At the PBE level, willemite-II Si3N4 (space group I-43d, no. 220) (+2.4% [001] uniaxial strain, lateral dimensions fixed) (remark: doubtful: the k-points may have missed a band edge, or a crossing of bands) shows an effective mass of electrons of 0.77 m₀. Experimentally, Si3N4 (amorphous) has an electron mass of 0.5 m_e (film, approximate value).
According to HSE06@PBE, SnPSe3 (space group C2/m, no. 12) has a calculated minimum direct energy gap of 1.099 eV. Measurements on SnPSe3 (Pc) find a band gap of 2.0 eV (77 K).